{"formula": "monoclinic Ge2 Si1", "sg": "C2/m", "case": "(010) in-plane biaxial strain of -0.5%", "xc": "HSE06@PBE", "calculated minimum direct band gap [eV]": 0.857}
{"formula": "Au3PS4", "sg": "Pmn21", "case": "on the lattice of Ag3PS4", "xc": "DFT (PBEsol)", "calculated minimum direct band gap [eV]": 0.963}
{"formula": "beta-Cu2HgI4", "xc": "DFT-LDA", "calculated minimum direct band gap [eV]": 0.281, "experiment": "Cu2HgI4 (I-42m): band gap = 1.96 eV (film, optical measurement)"}
{"formula": "trigonal ordered In0.75Ga0.25Te0.25Se0.75", "sg": "P3m1", "case": "(0001) in-plane biaxial strain of +1.2%", "xc": "hybrid DFT (HSE06)", "remark": "doubtful: the step to a band edge, which was taken from another method's bands, may not hold here", "calculated minimum direct band gap [eV]": 0.497}
{"formula": "trigonal Al3 As1 P1 Sb1", "sg": "P3m1", "xc": "B3PW91", "calculated minimum direct band gap [eV]": 1.691}
{"formula": "tetragonal ordered HfGe0.5Si0.5O4", "sg": "I-4m2", "case": "applied [110]–[001] shear of +4.5%", "xc": "DFT (PBE)", "calculated minimum direct band gap [eV]": 4.820}
{"formula": "rhombohedral BaTiO3", "sg": "R3m", "xc": "LDA (VWN)", "calculated minimum direct band gap [eV]": 2.610, "experiment": "BaTiO3 (P4mm): smallest direct gap = 3.05 eV (298 K, optical absorption)"}
{"formula": "rhombohedral Cd2 La1 O6 Sb1", "sg": "R-3", "xc": "GW (G₀W₀@PBEsol)", "calculated minimum direct band gap [eV]": 3.319}